Calculated properties

We ran DFT-HSE06 on Li2Cu2HfS4 (No. 166) and found that its theoretical band gap E_g is 0.00 eV.
We ran r2SCAN+D4 on NbSeBr (No. 160) and found that its theoretical minimum direct band gap is 0.76 eV.
When Mn7Cu2Bi6Sb2 (P-3m1) is calculated with r2SCAN+rVV10, the heat of formation is -0.04 eV per atom.
When NiIrO4 (No. 65) is calculated with r2SCAN+U, the density ρ is 8.42 g/cm^3, the energy above the lowest-energy combination of other phases is -8 meV/atom and the DOS at E_F is 0.25 per eV per atom.
We ran DFT-PBE on Lu3GaO6 (No. 14) and found that its density ρ is 9.33 g/cm^3, its energy above the lowest-energy combination of other phases is 102 meV/atom and its E_coh is 6.39 eV per atom.
When Zn2GaAlTe4 (I-42m) is calculated with r2SCAN+rVV10, the net magnetic moment μ is 0.00 μB per atom.
When Nb2As (No. 194) is calculated with DFT-PBE, the density ρ is 7.98 g/cm^3, the E_coh is 5.84 eV per atom and the DOS at E_F is 1.13 per eV per atom.
We ran DFT-HSE06 on Li2TaN2F (No. 59) and found that its theoretical band gap E_g is 2.76 eV.
When ReTcCl8 (No. 3) is calculated with r2SCAN+rVV10, the V/N is 23.9 Å^3/atom.
When Mg3Sb2 (No. 137) is calculated with r2SCAN+rVV10, the heat of formation is -0.48 eV per atom. As measured, Mg3Sb2 (P-3m1) has a formation enthalpy of -68 kcal/mol, or -0.59 eV/atom.
We ran HSEsol on BaGa2SnSe6 (No. 1) and found that its theoretical minimum direct band gap is 2.52 eV, its density ρ is 5.27 g/cm^3 and its energy above the lowest-energy combination of other phases is 30 meV/atom. When BaGa2SnSe6 (trigonal, R3) is measured, the band gap is 1.95 eV and the density is 5.253 g/cm³ (153 K, calculated from X-ray cell).
We ran DFT-r2SCAN on YOsIrB2 (No. 15) and found that its density ρ is 11.22 g/cm^3, its E_coh is 7.07 eV per atom and its DOS at E_F is 0.20 per eV per atom.
When LiHfNS (No. 166) is calculated with DFT-r2SCAN, the B_0 is 108 GPa.
When AuSbF8 (No. 2) is calculated with r2SCAN+rVV10, the V/N is 14.2 Å^3/atom.
When Zn3NiO4 (Pm-3m) is calculated with r2SCAN+U, the V/N is 9.6 Å^3/atom.
When LuAgSe2 (No. 19) is calculated with r2SCAN+rVV10, the V/N is 23.4 Å^3/atom.
When TiCoB (No. 62) is calculated with DFT-PBE, the net magnetic moment μ is 0.00 μB per atom.
We ran DFT-r2SCAN on KPt2ScO6 (Cmcm) and found that its density ρ is 5.92 g/cm^3 and its E_coh is 4.98 eV per atom.
When Cr5F12 (P-1) is calculated with DFT-r2SCAN, the net magnetic moment μ is 0.00 μB per atom.
When LuAgSn (P63mc) is calculated with DFT-r2SCAN, the G is 44 GPa and the E is 112 GPa.
When KOsO4Cl (F-43m) is calculated with r2SCAN+rVV10, the net magnetic moment μ is 0.00 μB per atom.
When LiScS2 (No. 141) is calculated with DFT-r2SCAN, the heat of formation is -2.00 eV per atom.
When Tm2Pd2Pb (P4/mbm) is calculated with DFT-PBE, the V/N is 22.1 Å^3/atom. Experiment gives it a volume of 21.30 Å³/atom (diffraction).
We ran DFT-r2SCAN on Cu2CdO2 (I41/amd) and found that its theoretical minimum direct band gap is 0.45 eV.
When EuIr3P (No. 139) is calculated with DFT-r2SCAN, the B_0 is 202 GPa.
When Mn4NCl5 (P31m) is calculated with r2SCAN+U, the maximum local magnetic moment is 3.95 μB, the saturation magnetic polarisation J_s is 0.00 T and the energy gain of the FM state over the most stable alternative spin configuration is -113 meV per magnetic atom.
When Nb2MoB8 (No. 12) is calculated with DFT-PBE, the density ρ is 5.85 g/cm^3, the E_coh is 6.90 eV per atom and the DOS at E_F is 0.04 per eV per atom.
When PrHg (Pm-3m) is calculated with DFT-PBE, the V/N is 28.9 Å^3/atom. In experiments on it, the volume is 27.41 Å³/atom (diffraction).
When Sm2Mg3Cd (No. 123) is calculated with PBEsol with Hubbard-I f levels, the theoretical energy gap within Hubbard-I (either gapless or with a 4f level as a gap edge) is 0.0 eV.
When Ta3Nb2ReRu4 (No. 166) is calculated with DFT-PBE, the G is 53.2 GPa and the E is 149 GPa.
When NiPdTe2 (P-3m1) (compare: elements) is calculated with DFT-PBEsol, the DFT energy gap at the PBEsol level is 0.00 eV.
We ran HSEsol on CsAu3S2 (No. 5) and found that its theoretical minimum direct band gap is 3.63 eV, its density ρ is 6.10 g/cm^3 and its energy above the lowest-energy combination of other phases is 35 meV/atom.